| Compound | Symmetry | Case | experimental value | Method | Remark | Result |
|---|---|---|---|---|---|---|
| LaBS3 | C2/m, no. 12 | Al(B), substitution level 1/8 | undoped LaBS3 (Pna21): band gap 2.9 eV (powder, diffuse reflectance) | mTASK | - | theoretical widest gap near the Fermi level 3.211 eV; theoretical gap between filled and empty levels 3.211 eV |
| SrP | P-62m, no. 189 | - | - | CAM-B3LYP | - | theoretical widest gap near the Fermi level 3.871 eV; theoretical gap between filled and empty levels 3.871 eV |
| wurtzite copper(I) hydride | - | Pt(Cu), substitution level 1/18 | - | PBEsol | - | theoretical widest gap near the Fermi level 0.649 eV; theoretical gap between filled and empty levels 0.000 eV |
| TeSe2 | - | neutral Se vacancy in a sheet, 36-atom cell | - | SG4 | doubtful: the cells may differ in a second way, such as a distortion that only some of them made, so their differences needn't come from the stated change | theoretical widest gap near the Fermi level 0.741 eV; theoretical gap between filled and empty levels 0.741 eV |
| silver tetracyanoborate | P-43m, no. 215 | Mo(Ag), substitution level 1/4 | - | HSE06 | - | theoretical widest gap near the Fermi level 2.171 eV; net spin moment of the cell 1 μB; largest spin moment on one atom 0.370 μB |
| RbPb2Br5 | I4/mcm, no. 140 | neutral F(i), simulation box of 32 atoms | undoped RbPb2Br5 (tetragonal layered, I4/mcm): optical gap 3.51 eV (powder, optical absorption spectroscopy) | HSE06 | - | theoretical widest gap near the Fermi level 3.570 eV; theoretical gap between filled and empty levels 0.000 eV |
| PbCd2Te3 | Cm, no. 8 | - | - | HSE06 | - | theoretical widest gap near the Fermi level 1.519 eV; theoretical gap between filled and empty levels 1.519 eV |
| SbAsS3 | Pnma, no. 62 | Se(S) (2-fold site), substitution level 1/24 | SbAsS3 (amorphous): optical gap 1.93 eV (film, 298 K, indirect allowed Tauc fit, as-prepared, optical transmission) | HSE03+SOC | - | theoretical widest gap near the Fermi level 1.740 eV; theoretical gap between filled and empty levels 1.740 eV |
| Li2PbSnS2Se2 | C2, no. 5 | As(S), substitution level 1/8 | - | HSE06 | - | theoretical widest gap near the Fermi level 1.035 eV; theoretical gap between filled and empty levels 0.881 eV; net spin moment of the cell 1 μB; largest spin moment on one atom 0.410 μB |
| ordered Rb0.5K0.5PbI3 | R3, no. 146 | Se(I) (site 1 of 2), substitution level 1/18 | - | HSE06 | - | theoretical widest gap near the Fermi level 1.598 eV; theoretical gap between filled and empty levels 0.812 eV; largest spin moment on one atom 0.751 μB |
| orthorhombic perovskite scandium aluminate | - | Pb(Sc), substitution level 1/8 | - | HSE06 | - | theoretical widest gap near the Fermi level 2.998 eV; theoretical gap between filled and empty levels 1.098 eV; net spin moment of the cell 1 μB; largest spin moment on one atom 0.331 μB |
| ordered Mg0.5Zn0.5S0.875Se0.125 | Pm, no. 6 | Cl(S) (site 5 of 7), substitution level 1/14 | - | HSE06 | doubtful | theoretical widest gap near the Fermi level 1.576 eV; theoretical gap between filled and empty levels 0.399 eV; net spin moment of the cell 1 μB; largest spin moment on one atom 0.166 μB |
| YSc4AlN6 | Pm | neutral Al-on-Sc antisite (site 2 of 4), 24-atom cell | - | HISS | - | theoretical widest gap near the Fermi level 2.021 eV; theoretical gap between filled and empty levels 2.021 eV |
| W3S4Te2 | Cm, no. 8 | Se(Te) (site 1 of 2), substitution level 1/6 | - | rVV10 | - | theoretical widest gap near the Fermi level 0.781 eV; theoretical gap between filled and empty levels 0.781 eV |
| YScIn2N4 | P21/m, no. 11 | La(Y), substitution level 1/4 | - | DD-RSH-CAM | - | theoretical widest gap near the Fermi level 1.971 eV; theoretical gap between filled and empty levels 1.971 eV |
| Rb2Si2Se5 | C2/c | neutral Se vacancy (site 3 of 6), 36-atom cell | - | B3PW91 | - | theoretical widest gap near the Fermi level 3.829 eV; theoretical gap between filled and empty levels 3.829 eV |
| LiH3O2 | C2/m, no. 12 | neutral Va(H) (site 2 of 2), simulation box of 48 atoms | - | TM | - | theoretical widest gap near the Fermi level 3.417 eV; theoretical gap between filled and empty levels 1.432 eV |
| CaN6 | Fddd, no. 70 | Se(N) (2-fold site), substitution level 1/36 | - | GW (G0W0 from r2SCAN) | - | theoretical widest gap near the Fermi level 3.042 eV; theoretical gap between filled and empty levels 3.042 eV |
| SrSbO2Cl | Cmcm, no. 63 | - | - | LAK | - | theoretical widest gap near the Fermi level 3.779 eV; theoretical gap between filled and empty levels 3.779 eV |
| Cd4ZnTe5 | I-4m2 | - | Cd0.8Zn0.2Te (alloy, F-43m): optical gap 1.57 eV (300 K, transmission cut-on energy, optical transmission) | HSE06 | - | theoretical widest gap near the Fermi level 1.579 eV; theoretical gap between filled and empty levels 1.579 eV |
| ordered PdSe0.5S1.5 | Pc, no. 7 | - | - | HISS | - | theoretical widest gap near the Fermi level 1.356 eV; theoretical gap between filled and empty levels 1.356 eV |
| Ga6P3As2Sb | Pm | - | - | DSH | - | theoretical widest gap near the Fermi level 1.301 eV; theoretical gap between filled and empty levels 1.301 eV |
| Cs2SbSnH | P-1, no. 2 | - | - | HSE06 | - | theoretical widest gap near the Fermi level 0.984 eV; theoretical gap between filled and empty levels 0.984 eV |
| InYAl2N4 | P3m1 | neutral Y-on-In antisite, under +3% of biaxial strain in the (0001) plane (on the ordered crystal's own axes), 32-atom cell | - | GW (G0W0 from PBEsol) | - | theoretical widest gap near the Fermi level 2.444 eV; theoretical gap between filled and empty levels 2.444 eV |
| In2GaAs3 | Pm, no. 6 | neutral In(Ga) (site 1 of 2), simulation box of 24 atoms | - | HSE06 | - | theoretical widest gap near the Fermi level 0.609 eV; theoretical gap between filled and empty levels 0.609 eV |
| beta-silicon nitride | P63/m, no. 176 | Pb(Si), x_Pb = 16.7% | undoped Si3N4 (amorphous): band gap 5.0 eV (approximate value) | B3PW91 | - | theoretical widest gap near the Fermi level 3.457 eV; theoretical gap between filled and empty levels 3.457 eV |
| copper zinc tin sulfide | I-42m, no. 121 | - | - | HSE06 | - | theoretical widest gap near the Fermi level 1.260 eV; theoretical gap between filled and empty levels 1.260 eV |
| ZrSn3S7Se | P1, no. 1 | - | - | SCAN+rVV10 | - | theoretical widest gap near the Fermi level 0.258 eV; theoretical gap between filled and empty levels 0.258 eV |
| AgCNS | C2/c | - | AgCNS (C2/c): band gap 3.4 eV (powder, nanostructure, diffuse reflectance) | HSE06 | - | theoretical widest gap near the Fermi level 3.529 eV; theoretical gap between filled and empty levels 3.529 eV |
| magnesium orthosilicate | Fd-3m, no. 227 | Cd(Mg), substitution level 1/16 | undoped Mg2SiO4 (forsterite, olivine, Pnma): band gap 8.8 eV (approximate) | HSE06 | - | theoretical widest gap near the Fermi level 6.108 eV; theoretical gap between filled and empty levels 6.108 eV |
| Ba2BiTaO6 | R-3, no. 148 | Zn(Bi), substitution level 1/4 | Ba2BiTaO6 (R-3): band gap 3.2 eV (film, 40 nm, optical absorption) | r2SCAN+rVV10 | - | theoretical widest gap near the Fermi level 2.761 eV; theoretical gap between filled and empty levels 0.000 eV |
| Cs5KBi2 | P-6m2 | Na substituting for K, 1 in 4 | - | PBE0 | - | theoretical widest gap near the Fermi level 0.815 eV; theoretical gap between filled and empty levels 0.815 eV |